crystal; symmetry; system; functional; remark; result; experiment
Ga₆GeNi₁₆Zr₆; Fm3̄m, no. 225; -; DFT (PBE); -; cell volume per atom 13.7 Å³/atom; -
Mo₂S₂SeTe; -; ultrathin sheet; HSE06 hybrid DFT; doubtful; conduction band minimum below the vacuum level 3.41 eV; -
Ba₂MoNiSe₆; Fm3̄m, no. 225; pressurized to 1.5 GPa; DFT (PBEsol); -; D(E) averaged from about 0.2 eV below to about 0.2 eV above EF 0.820 states/eV per atom; -
ClITl₂; P4/mmm, no. 123; -; DFT (PBE); -; B0 16 GPa; -
MgSn3O4; P4mm; -; DFT-LDA; doubtful: it includes the strain energy of another functional's geometry; E_f -1.75 eV per atom; -
O₄ScTa; Cmc2₁, no. 36; pressurized to 15 GPa; DFT (PBEsol); -; conduction-band effective mass 1.59 m_0; -
ZrCu2Cd; Fm-3m; -; SCAN; -; E_f -0.23 eV per atom; -
K2AuF4; C2/m; started as P2/c; DFT (PBE); doubtful; "cell parameter along the c axis 6.660 Å; minimum distance from Au to any other atom 2.050 Å"; -
MoO₅V; Amm2, no. 38; -; LAK; -; "D(E) averaged from about 0.2 eV below to about 0.2 eV above EF 0.200 states/eV per atom; spin polarization P close to the Fermi level 72.90 %; maximum site-projected spin moment 0.755 μB"; MoO5V (P4/n): ordered moment = 0.41 μB (for V, 2 K, neutron powder diffraction)
GeSi₇Sn₄; Cm, no. 8; uniaxial [010] strain of -1%; DFT-LDA; -; "D(E) averaged from about 0.4 eV below to about 0.4 eV above EF 0.128 states/eV per atom; E_strained − E_unstrained 0.739 meV atom⁻¹; uniaxial stress σ (positive in tension) -0.901 GPa"; -
tetragonal perovskite BaO₃Ti; -; -; DFT-LDA; -; calculated bandgap energy 1.80 eV; band gap = 3.26 eV (tetragonal, 298 K)
zincblende CdTe; -; uniaxial [001] strain of +3.6%; AM05; -; cell volume per atom 34.9 Å³/atom; unstrained CdTe (F-43m): volume = 34.01 Å³/atom (diffraction)